Simulation summary

When chalcopyrite AgInS2 [I-42d] is calculated with PET-OMAD-S (machine-learned potential) (remark: without LO-TO splitting), the highest Γ-point phonon frequency is 311 cm⁻¹.
We ran r2SCAN on CsCl-type YZn (remark: without LO-TO splitting) and found that its highest Γ-point phonon frequency is 148 cm⁻¹.
We ran SevenNet-0 (machine-learned potential) on AlCo$_2$W [#123] (remark: without LO-TO splitting) and found that its highest Γ-point phonon frequency is 308 cm⁻¹.
We ran PBE on rock-salt CaS [Fm-3m] (remark: without LO-TO splitting) and found that its highest Γ-point phonon frequency is 215 cm⁻¹. In experiments on it, the highest zone-centre phonon is 229 cm⁻¹ (single crystal, infrared reflection).
When fluorite-type cobalt disilicide (uniaxially strained by +2% along [110]) is calculated with LDA (remark: without LO-TO splitting), the highest Γ-point phonon frequency is 355 cm⁻¹.
We ran PBEsol on Co$_2$HfSi$_2$ [#139] (remark: without LO-TO splitting) and found that its highest Γ-point phonon frequency is 536 cm⁻¹.
When hexagonal close-packed zinc is calculated with PBEsol (remark: without LO-TO splitting), the highest Γ-point phonon frequency is 155 cm⁻¹. When it is measured, the highest zone-centre phonon is 4.57 THz (hcp, 80 K, Γ3+ mode).
When vacancy-ordered double perovskite rubidium hexachloroplatinate [#225] is calculated with PBEsol (remark: without LO-TO splitting), the highest Γ-point phonon frequency is 338 cm⁻¹.